In15IrSe16S8 [Cm, #8]
functional: r2SCAN+rVV10
volume: 32.4 Å³ per atom

Rb2USi4O12 [P-1, #2]
functional: r2SCAN+rVV10
volume: 15.2 Å³ per atom
lab value: volume 15.75 Å³/atom (293 K, diffraction)

LuIr2Si [I41/amd, #141]
functional: DFT-r2SCAN
volume: 17.4 Å³ per atom

NiSb7As24Te48 [P1, #1]
functional: r2SCAN+rVV10
volume: 30.9 Å³ per atom

ZrTi4N [C2/c, #15]
functional: DFT-PBEsol
volume: 15.5 Å³ per atom

NiCd [P4/mmm]
functional: DFT-r2SCAN
volume: 14.7 Å³ per atom
lab value: NiCd (Fd-3m): volume 15.41 Å³/atom (293 K, diffraction)

UIrAl [P-62m, #189]
functional: r2SCAN+rVV10
volume: 18.7 Å³ per atom

PbNb2O6 [C2/c, #15]
functional: DFT-r2SCAN
volume: 13.2 Å³ per atom
lab value: PbNb2O6 (R3m): volume 13.62 Å³/atom (diffraction)

CeCrSbO6 [P-31c]
functional: r2SCAN+U
volume: 12.5 Å³ per atom

MgV2O5 [Cmcm]
functional: r2SCAN+rVV10
volume: 12.5 Å³ per atom

BiIrO4 [C2/c, #15]
functional: DFT-r2SCAN
volume: 12.3 Å³ per atom

Nb3VMo3Ru [Pmmm], no spin
functional: DFT-r2SCAN
volume: 15.9 Å³ per atom

GdIr2Ga2 [P4/nmm, #129]
functional: DFT-r2SCAN
volume: 18.1 Å³ per atom

Sc16H [P-3m1], no spin
functional: DFT-r2SCAN
volume: 23.4 Å³ per atom

TlPm4Te3 [Cmmm]
functional: r2SCAN+rVV10
volume: 31.4 Å³ per atom

Y5Ir3 [P4/ncc, #130]
functional: DFT-r2SCAN
volume: 23.6 Å³ per atom

PrNiSn2 [Cmcm, #63]
functional: DFT-r2SCAN
volume: 23.0 Å³ per atom

NaGa2Ge2 [Imm2]
functional: r2SCAN+rVV10
volume: 20.4 Å³ per atom

Y2ZnSe4 [Fd-3m]
functional: r2SCAN+rVV10
volume: 26.6 Å³ per atom

TiSi2O6 [C2]
functional: HSEsol
volume: 14.5 Å³ per atom

ScTe2 [P-3m1]
functional: r2SCAN+rVV10
volume: 30.3 Å³ per atom

Hf3Ti7Ga3Sb3 [P-62m, #189]
functional: r2SCAN+rVV10
volume: 18.2 Å³ per atom

C5H9O2N [P21/c, #14]
functional: r2SCAN+rVV10
volume: 7.6 Å³ per atom
lab value: volume 7.98 Å³/atom (120 K, diffraction)

double perovskite Ba2YIrO6
functional: DFT-r2SCAN
volume: 14.6 Å³ per atom